- hexagonal NaSnP (space group P63mc, #186), (11-20) facet, 7.9 Å film: PBE valence band maximum below the vacuum level 3.7 eV
- SnGeSe4, sheet: PW91 electron affinity χ 5.6 eV
- orthorhombic SnGeO4 (space group Pmn21, #31), neutral O vacancy defect (next to 2 Ge and 1 Sn), 24-atom cell, from the pure elements: PBE (remark: doubtful: it includes the strain energy of another functional's geometry) E_form 3.6 eV
- rock-salt ZrC (space group Fm-3m), Ti substituting for Zr, 1 in 16: PBEsol density of states within about 0.4 eV of the Fermi energy 0.158 states/eV per atom
- ZrPt2Se3Te3, Sb on the Se site (next to 2 Pt and 1 Zr) in a sheet, 11.1% Sb: r2SCAN thickness t measured between outermost atomic centres 3.581 angstrom, average distance from the dopant site to its 3 nearest neighbors 2.786 angstrom, change in the in-plane area per atom -1.054 %
- PbO (space group Pmn21): rev-vdW-DF2 theoretical lowest direct bandgap 1.811 eV; vs measured: PbO (P4/nmm): smallest direct gap = 2.84 eV (300 K, optical absorption)
- NbC (columbium carbide), (0001) surface slab, about 9 Å thick, with Ta for the outermost Nb: PBE electron work function 3.6 eV
- SnBiSbTe4 (space group R3m): revTPSS theoretical bandgap energy 0.3 eV
- rhombohedral lanthanum aluminium oxide, (11-20) facet, 10.7 Å film: PBE+D3(BJ) electron affinity χ 2.4 eV
- monoclinic GeSiO4 (space group P21/c, #14): PBE lattice parameter a 5.170 angstrom, cell parameter along the b axis 4.368 angstrom, c lattice constant 5.168 angstrom
- gamma-gallium monoselenide, atomically thin sheet, 1 layer: PBE+D3(BJ) conduction-band effective mass 0.16 m₀
- anti-CdI2-type ditantalum carbide, (11-20) facet, 6.2 Å film: PBEsol electron work function 3.7 eV